First-principles data

At the DFT (r2SCAN) level, hexagonal Fe2 Pd1 (P63/mmc, no. 194) shows an atomic volume of 13 Å3/atom. According to hybrid DFT (HSE06), orthorhombic B2 Fe3 O6 (Pnnm, no. 58) has a heat of formation of -2.0 eV/atom. According to DFT (r2SCAN), the (001) surface of monoclinic Cd8 Cu16 Ge1 S24 Si8 Te7 (Cm, no. 8) (remark: may be polar) has an E_surf of 0.6 J m-2. According to rev-vdW-DF2, trigonal Cs2 La2 S3 (P-3m1, no. 164) has an atomic volume of 36 Å3/atom. At the DFT (r2SCAN) level, cubic Rh7 Sn1 (Fm-3m, no. 225) shows a heat of formation of -0.1 eV/atom. According to DFT (r2SCAN), orthorhombic Ba2 C2 N2 Nb1 Ta1 (Pmma, no. 51) has a theoretical band gap of 0.0 eV. According to DFT (r2SCAN), Ta2NiAl3 (R-3m) has a heat of formation of -0.5 eV/atom. At the r2SCAN+rVV10 level, the (101) surface of tetragonal platinum dibismuthide (I4/mmm, no. 139) shows an E_surf of 0.5 J m-2. According to hybrid DFT (HSE06), anti-bixbyite trimagnesium diarsenide has a theoretical band gap of 2.0 eV. Experimentally, Mg3As2 (Ia-3) has a band gap of 2.6 eV (cubic). At the r2SCAN+U level, monoclinic La1 Mn1 O6 Sr1 Ta1 (P21, no. 4) shows a maximum on-site magnetic moment of 4.22 μ_B, a volume magnetization μ0M of 0.00 T and an energy advantage of parallel spin alignment over the best alternative arrangement of -4 meV per magnetic atom. According to vdW-DF3-opt2, triclinic As1 H7 Li2 N2 (P1, no. 1) has a net magnetic moment μ of 0.0 μB/atom. At the DFT (r2SCAN) level, hexagonal Mo5 N6 (P63/mcm, no. 193) shows a mass density of 8.16 g/cc, an energy above the convex hull of competing phases of 122 meV/atom, a cohesive energy of 5.64 eV/atom and a DOS(EF) of 0.05 per eV per atom. At the DFT (r2SCAN) level, the (11-20) surface of rhombohedral In1 S8 Ta4 (R3m, no. 160) (remark: on (11−20), C next to Ta, H to In) shows an EFS(CH4 dissociation, adjacent fragments, r²SCAN) of -0.12 eV. According to DFT (r2SCAN), monoclinic Cd3 O9 Pb1 Si2 (P21/c, no. 14) has a net magnetic moment μ of 0.0 μB/atom. At the hybrid DFT (HSE06) level, monoclinic Ga1 Gd1 In6 Se20 (P21, no. 4) shows a theoretical band gap of 2.0 eV. According to DFT (r2SCAN), monoclinic Nb1 O3 Sr1 (P21/c, no. 14) has an atomic volume of 13 Å3/atom. In the lab, Nb1 O3 Sr1 (Pnma) shows a volume of 13.07 Å³/atom (diffraction). According to r2SCAN+rVV10, the (100) surface of monoclinic Ba1 C3 Sr1 (Cm, no. 8) (remark: may be polar) has an E_surf of 0.8 J m-2. At the DFT (r2SCAN) level, tetragonal Ga2 Mg1 Mn1 (P4/mmm, no. 123) (remark: the magnetic order is undecided) shows a net magnetic moment μ of 0.0 μB/atom. At the DFT (r2SCAN) level, the (310) surface of cubic N3 O1 Ti3 (I-43m, no. 217) shows a vacuum work function of 3.8 eV. At the r2SCAN+rVV10 level, cubic Co1 Ga7 Sb8 (F-43m, no. 216) shows a maximum on-site magnetic moment of 1.99 μ_B, a volume magnetization μ0M of 0.05 T, a Fermi-level spin polarization magnitude of 94 % and an energy advantage of parallel spin alignment over the best alternative arrangement of 9 meV per magnetic atom. At the DFT (r2SCAN) level, orthorhombic Ge1 O6 Pb2 (Pbcn, no. 60) shows a G-modulus of 72 GPa and an elastic modulus of 188 GPa. At the the study of doping limits (r2SCAN, against HSE06's band edges) level, monoclinic Ga2 O7 Si2 (P21/c, no. 14) shows an n-type doping limit below the conduction band minimum of 0.50 eV and a VBM-referenced Fermi energy at the hole-doping limit of 1.33 eV. According to DFT (r2SCAN), the (201) surface of triclinic Be8 Ge8 N1 P15 (P1, no. 1) (remark: may be polar) has an E_surf of 1.2 J m-2. According to r2SCAN+U+rVV10, rhombohedral cobalt(II) tellurite (R-3, no. 148) has a maximum on-site magnetic moment of 2.60 μ_B, a volume magnetization μ0M of 0.00 T and an energy advantage of parallel spin alignment over the best alternative arrangement of -6 meV per magnetic atom. According to DFT (r2SCAN), triclinic Cs5 F36 Ta5 Tl1 V1 (P-1, no. 2) has a net magnetic moment μ of 0.0 μB/atom. According to DFT (r2SCAN), the (10-11) surface of hexagonal Au1 Mn1 Se2 (P63/mmc, no. 194) has an E_surf of 0.4 J m-2. According to r2SCAN+rVV10, the (110) surface of Cd4Te3S (I-42m) has an E_surf of 0.4 J m-2. At the DFT (r2SCAN) level, tetragonal Hf1 Ir4 Ti3 (I4/mmm, no. 139) shows a G-modulus of 86 GPa and an elastic modulus of 231 GPa. According to DFT (r2SCAN), cubic Hf1 Ru2 Sc1 (Fm-3m, no. 225) has a net magnetic moment μ of 0.0 μB/atom. According to r2SCAN+U, monoclinic Ge1 K2 O9 Si2 Ti1 (P21/m, no. 11) has an atomic volume of 14 Å3/atom. According to DFT (r2SCAN), the (101) surface of marcasite-type RuAs2 (Pnnm) has an E_surf of 1.4 J m-2. At the HSEsol level, Sr3Th2Sn2As6 (P-3m1) shows a heat of formation of -1.2 eV/atom.